Computed values

| crystal | symmetry | system | theory | calculated smallest direct gap [eV] | measured |
|---|---|---|---|---|---|
| CSiO4 | I-4 | - | DFT-PBE | 7.145 | - |
| SeTe2Zn3 | Imm2, no. 44 | - | HSE03 | 1.690 | - |
| LaHfNO2 | Pmma | on the lattice of LaTiNO2 | DFT-r2SCAN | 1.642 | unstrained LaHfNO2 (Pnma): band gap = 3.35 eV |
| Be2ZnCd3Te6 | P1 | - | HSE06@PBE | 2.229 | - |
| LaNaO6Zr2 | I-42m, no. 121 | -3% (001) biaxial strain | DFT-PBE | 3.855 | - |
| GeO8Si3 | Fmm2, no. 42 | pressurized to 3 GPa | r2SCAN+D3(BJ) | 5.679 | - |
| La2Na2O10Si3 | I4/mmm, no. 139 | under biaxial strain of -2.4% in the (001) plane, other dimensions fixed | B3LYP | 5.555 | - |
| SbBN2 | R3 | on the lattice of AlBN2 | DFT (LDA) | 1.515 | - |
| Sn2SrCaTi4O12 | I4/mmm | - | DFT (LDA) | 1.450 | - |
| CdTe2Zn | P3m1, no. 156 | uniaxial strain ε = +1.6% along [1-100] | HSE06@PBE | 1.506 | - |
| GaBNAs | P-6m2 | - | vdW-DF-cx | 0.764 | - |
| Pb2LaNbO6 | Fm-3m | on the lattice of Ba2LaNbO6 | HSE06@PBE | 2.869 | - |